Simulation summary

* Hf2ZrN (space group Immm): PBEsol volume 17 Å³/atom
* orthorhombic In2Al2As3Sb (space group Amm2): PBEsol volume 27 Å³/atom
* trigonal CaLa3Al8 (space group P3m1): PBEsol volume 22 Å³/atom
* monoclinic zinc telluride (space group C2/m): r2SCAN+D3(BJ) volume 28 Å³/atom; vs lab value: ZnTe (F-43m): volume 28.22 Å³/atom (diffraction)
* orthorhombic PbMg3Se2Te2 (space group Amm2): PBEsol volume 31 Å³/atom
* rhombohedral MgAsO3 (space group R-3): LDA volume 10 Å³/atom
* zinc silicate-III, under biaxial strain of -1% in the (010) plane: PET-OMat-S (machine-learned potential) volume 13 Å³/atom; vs lab value: unstrained Zn2SiO4 (R-3): volume 12.52 Å³/atom (diffraction)
* Ga2SiSe (space group I-42d): SevenNet-l3i5 (machine-learned potential) volume 25 Å³/atom
* trigonal InGa3Sb3As (space group P3m1): PBEsol volume 28 Å³/atom
* orthorhombic Al2BAs2Sb (space group Imm2): r2SCAN volume 21 Å³/atom
* tetragonal SrRu2GaAs (space group I4mm): r2SCAN volume 19 Å³/atom
* hexagonal YHBr2 (space group P63/mmc), under biaxial strain of +2.4% in the (0001) plane: PET-MAD-S 1.6+D3(BJ) (machine-learned potential) volume 23 Å³/atom
* IrCuPt4 (space group I422): PET-OMat-S (machine-learned potential) volume 16 Å³/atom
* cubic TiAuGa (space group F-43m), under biaxial strain of -2.4% in the (001) plane: MS2 volume 18 Å³/atom
* rhombohedral bismuth, -1.5% uniaxial deformation along [1-100]: LDA volume 34 Å³/atom; vs lab value: unstrained Bi (R-3m): volume 34.99 Å³/atom (4 K, diffraction)
* rhombohedral Ga7P4Sb3 (space group R3m): r2SCAN volume 24 Å³/atom